Simulation summary

Within r2SCAN, GdAl23GeSi5O48 (space group Pm) (remark: the magnetic order is undecided) is found to have a maximum local magnetic moment of 6.80 μ_B. Within r2SCAN, titanium oxide (Ti₅O₇) (space group C2/m) is found to have a magnetic moment per atom of 0.00 Bohr magnetons per atom. Within HSE06, GaLaSi₅N₈ (space group Cm) is found to have an E_form of -1.14 eV per atom. Within r2SCAN, MoHfSi₂N₅ (space group R3m) is found to have a computed E_gap of 0.00 eV. Within r2SCAN, a Heᵢ center in hafnium gallium carbide (Hf₁₀Ga₃C₆) (space group Pm) is found to have a single-atom helium binding energy in the host of -1.08 eV, a ΔV on adding one He atom of 6.1 Å^3 and a Δμ_tot of the cell upon incorporation of a single He atom of 0.68 μ_B. Within HSEsol, In₇Ag₈Cs₁₆BrCl₄₈ (space group I4/mmm) is found to have a computed E_gap of 1.43 eV. Within r2SCAN, Sc3V7C8 (space group I4/m) is found to have an atomic volume of 10.9 A^3/atom. In on Sn's site in Mg3ZrSn4I18 (space group P3) was studied in the study of a defect (r2SCAN+rVV10, against HSE06's band edges, with one trapped carrier's self-interaction removed), where its dopant formation energy at mid-gap equals 0.35 eV. hafnium zirconium aluminum carbide (HfZr₂Al₁₂C₁₂) (space group P3̄1m) was studied in r2SCAN, where its magnetic moment per atom equals 0.00 Bohr magnetons per atom. Within r2SCAN, NbHfSi₂SbSe (space group P4/nmm) is found to have a magnetic moment per atom of 0.00 Bohr magnetons per atom. ZrO(OH)2 (space group P21/c) was studied in r2SCAN, where its D_calc equals 4.37 g/cm^3, its E_compound − E_competing phases equals 45 meV/atom and its E_coh equals 5.50 eV per atom. In experiments on ZrO(OH)2 (phase not stated), the density is 3.25 g/cm³. Within r2SCAN+rVV10, K4CaI6 (space group R-3c) is found to have an atomic volume of 41.5 A^3/atom. La₂Mo₂O₉ (LAMOX) (space group Cmc2₁) was studied in r2SCAN+U, where its atomic volume equals 14.3 A^3/atom. Within r2SCAN+rVV10, In₄Te₃ (tetraindium tritelluride) (space group Pnnm) is found to have an atomic volume of 32.1 A^3/atom. When it is measured, the volume is 31.62 Å³/atom (diffraction). Within r2SCAN, Li6YSb3 (space group R-3m) (elements: metals) is found to have a minimum swap energy ΔE_swap over pairs of unlike atoms of 1.24 eV. Within DD-r2SCANH, SiS₂F₁₂ (space group R3̄) is found to have an energy by which the lowest direct gap exceeds the band gap with the DD-r2SCANH functional of 0.28 eV. Within r2SCAN+rVV10, barium copper titanium sulfide (BaCu₂TiS₄) (space group P3₁21) is found to have an atomic volume of 21.6 A^3/atom. ordered CdSnSb₀.₅As₁.₅ (space group C2) was studied in r2SCAN+rVV10, where its atomic volume equals 29.5 A^3/atom. TiNi2Hg3 (space group Fd-3m) was studied in r2SCAN, where its shear modulus equals 27 GPa and its Young's modulus E equals 75 GPa. erbium copper antimonide (Er₃Cu₃Sb₄) (space group I4̄3d) was studied in r2SCAN, where its E_form equals -0.81 eV per atom. the (101) Ga₂ZnSiP₄ surface (space group I4̄2m) was studied in r2SCAN, where its surface energy equals 1.17 J/m2. Within r2SCAN, MgYCaLiS₄ (space group P2/m) is found to have an electronic contribution to the dielectric constant from r2SCAN of 5.07. Cu₂₄Al₇Sn intermetallic (space group Imm2) was studied in r2SCAN, where its atomic volume equals 12.3 A^3/atom. Within r2SCAN+rVV10, VS2 (space group R3) (remark: the magnetic order is undecided) is found to have a magnetic moment per atom of 0.02 Bohr magnetons per atom. Interstitial He in RuPdAlSi (space group P4/mmm) was studied in r2SCAN, where its single-atom helium binding energy in the host equals -0.32 eV, its ΔV on adding one He atom equals 1.3 Å^3 and its Δμ_tot of the cell upon incorporation of a single He atom equals 0.00 μ_B. Within r2SCAN, MnCoSb2 (space group P-3m1) is found to have an atomic volume of 19.0 A^3/atom. neodymium samarium tantalum oxide (NdSm₂Ta₃O₁₂) (space group P2/c) was studied in r2SCAN, where its static relative permittivity equals 15.1. The (001) surface of CaTaO3 (space group Pnma) was studied in r2SCAN, where its workfunction equals 3.39 eV. Within r2SCAN, barium lanthanum hafnium nitride (BaLa₂Hf₆N₉) (space group C2/m) is found to have a bulk modulus B0 of 190 GPa. Within r2SCAN, hafnium aluminum carbide (HfAl₄C₄) (space group P6̄m2) is found to have an atomic volume of 11.7 A^3/atom. thorium zirconium oxide (Th₃ZrO₈) (space group R3̄m) was studied in r2SCAN, where its atomic volume equals 13.8 A^3/atom. Ti₆CsO₆N₃ (space group P3̄1m) was studied in PBEsol, where its E_form equals -2.54 eV per atom.